First-principles data

Calculations on diplatinum silicide (Fm$\bar{3}$m) with MACE-MPA-0 (machine-learned potential) yield a ΔE$_{f}$ of -0.73 eV per atom. When Pt2Si (I4/mmm) is measured, the formation enthalpy is -190 kJ/mol (298.15 K, calorimetry).

Calculations on Mg8 S1 Se1 Te6 (Pm) (+1% [010] uniaxial strain) with PET-MAD-S 1.6+D3(BJ) (machine-learned potential) yield an energy relative to the unstrained structure of 0.387 meV atom⁻¹ and a uniaxial tensile stress (negative in compression) of 0.404 GPa.

Calculations on Ta$_{2}$Ti$_{2}$GeSi (P4mm) (sheared by +0.75% between the [110] and [001] axes) with LDA yield an electronic density of states near the Fermi level (within about 0.2 eV) of 0.550 states/eV per atom, an energy relative to the unstrained structure of 0.222 meV atom⁻¹ and a shear component of the stress tensor of 0.639 GPa.

With GGA-PBEsol, we obtain for hexagonal close-packed lithium a lattice parameter a of 3.038 angstrom, a cell parameter along the c axis of 5.022 angstrom, a mass density of 0.574 g/cm^3, an average nearest-neighbour interatomic distance of 3.038 angstrom and a Li–neighbour distance averaged over the 12 closest atoms of 3.050 angstrom. As measured, it has a = 3.111 Å (alpha, hcp (Mg type), below 72 K) and a density of 0.544 g/cm³ (hcp, 78 K, X-ray diffraction).

Calculations on YbHgSn (P6$_{3}$mc) (biaxially strained by -2% in the (0001) plane) with r²SCAN yield an energy relative to the unstrained structure of 8.607 meV atom⁻¹ and a mean biaxial stress (tension positive) of -2.764 GPa.

With optPBE-vdW, we obtain for RbAuICl (R3m) (remark: doubtful: it relaxed to a cell whose proportions differ from the given one's by over 8%) a volume of 49.8 Å³/atom.

With HSE, we obtain for MgCuF$_{4}$ (P2$_{1}$/c) (remark: doubtful: two programs disagree under PBEsol) an average nearest-neighbour interatomic distance of 1.931 angstrom.

Calculations on TiMoCAs (P63mc) with r2SCAN-L yield an electronic density of states near the Fermi level (within about 0.2 eV) of 0.499 states/eV per atom.

Calculations on Au2ZnSiTe4 (I-4) with TPSSh yield a volume of 29.3 Å³/atom.

With WC, we obtain for RbGaSbH (P3m1) a CBM effective mass of 0.06 mₑ.

With HLE16, we obtain for Cd$_{2}$Zn$_{4}$SeS$_{5}$ (P1) (uniaxial strain ∥ [001]: +3%) a theoretical smallest direct gap of 2.874 eV.

With r²SCAN, we obtain for Hf$_{2}$ZrPt$_{3}$Zn$_{3}$ (Amm2) a theoretical VBM–CBM gap of 0.00 eV.

With GGA-PBEsol, we obtain for LaPbO (P4/nmm) a highest Γ-point phonon frequency of the simulation cell of 489.6 cm⁻¹.

Calculations on B$_{4}$PAs$_{2}$Sb (Pmm2) (biaxially strained by +0.5% in the (100) plane) with r²SCAN yield a maximum distance from P to its first-shell neighbors of 2.029 angstrom and an ε$_{zz}$ (z normal to the (100) plane) of -0.132 %.

Calculations on Mo$_{2}$Pt$_{3}$Ni (P$\bar{6}$m2) with HSE yield an elastic stiffness constant C$_{11}$ of 312.6 GPa, an elastic stiffness constant C$_{12}$ of 314.0 GPa, an elastic stiffness constant C$_{13}$ of 169.2 GPa, an elastic stiffness constant C$_{33}$ of 489.3 GPa and an elastic stiffness constant C$_{44}$ of 87.03 GPa.

With r²SCAN, we obtain for Ruddlesden-Popper strontium orthotitanate (sheared by +3.6% between the [110] and [001] axes) a wavenumber of the lowest-lying optical phonon at the Brillouin zone centre (negative if imaginary) of 117.2 cm⁻¹, a mean electronic dielectric constant ε$_{∞}$ of 4.554 and an orientationally averaged refractive index in the long-wavelength limit of 2.134. In the lab, unstrained Sr2TiO4 (I4/mmm) shows an electronic permittivity of 4.5 (powder, infrared reflectivity fit).

Calculations on NbPd$_{2}$Al$_{3}$ (P4/mmm) with r2SCAN+SOC yield an electronic density of states near the Fermi level (within about 0.2 eV) of 0.302 states/eV per atom.

With OFR2, we obtain for TiW$_{2}$N$_{3}$ (R32) an electronic density of states near the Fermi level (within about 0.4 eV) of 0.332 states/eV per atom.

With HISS+SOC, we obtain for NaAsCO (R-3) a theoretical smallest direct gap of 2.896 eV.

With GFN1-xTB (tight binding), we obtain for Ge$_{3}$C (P$\bar{4}$m2) a volume of 18.3 Å³/atom.

Calculations on InGaY2N4 (R3m) (+3.6% uniaxial strain along [11-20], other dimensions held) with r2SCAN+D3(BJ) (remark: doubtful) yield a mean electronic dielectric constant ε$_{∞}$ of 7.054 and an orientationally averaged refractive index in the long-wavelength limit of 2.656.

With PET-OMAD-S (machine-learned potential), we obtain for GaAlP$_{2}$ (P2$_{1}$/m) a bulk modulus of 74 GPa.

Calculations on Zn$_{2}$SSe (I$\bar{4}$2d) (biaxially strained by -1% in the (110) plane) with r2SCAN+D4 yield a volume of 20.6 Å³/atom.

Calculations on LaCuGaAl$_{2}$ (Imm2) with MS2 yield a theoretical VBM–CBM gap of 0.00 eV.

Calculations on MgTa2Se6 (Imm2) with PBE0 yield a volume of 25.0 Å³/atom.

Calculations on SrNiLiGa (R3m) with r²SCAN yield a ΔE$_{f}$ of -0.27 eV per atom.

With rVV10, we obtain for InSb₃STeSe₄ (Cm, No. 8) a ΔE$_{f}$ of -0.30 eV per atom.

Calculations on Hf$_{2}$BSe (R3m) with r²SCAN yield an electronic density of states near the Fermi level (within about 0.2 eV) of 0.383 states/eV per atom, a mean Fermi velocity ⟨v$_{F}$⟩ of 4.579 10⁵ m/s, an intraband plasma frequency ω$_{p}$ (isotropic average) of 3.686 eV, a Drude ħω_p (ab-plane component) of 4.270 eV, a free-carrier plasma energy in the c direction of 2.074 eV and a direction-averaged ρλ of 17.52 10⁻¹⁶ Ω m².

With AM05, we obtain for La$_{2}$YCuO$_{6}$ (P2/m) a volume of 14.0 Å³/atom.

Calculations on CdZn$_{3}$S$_{4}$ (Amm2) (biaxially strained by +1.6% in the (001) plane) with Stillinger-Weber (force field) yield an energy relative to the unstrained structure of 3.877 meV atom⁻¹ and a mean biaxial stress (tension positive) of 1.843 GPa.

Calculations on Ca$_{3}$ZnV$_{2}$O$_{8}$ (R$\bar{3}$m) with SOGGA yield a ΔE$_{f}$ of -2.43 eV per atom.

Calculations on CdAl4P4Se (R3m) with r²SCAN yield a mass density of 3.219 g/cm^3, an average nearest-neighbour interatomic distance of 2.396 angstrom, a lattice parameter a of 3.923 angstrom, a cell parameter along the c axis of 49.15 angstrom and a mean distance d$_{avg}$ of the 4 nearest atoms from the Al site of 2.387 angstrom.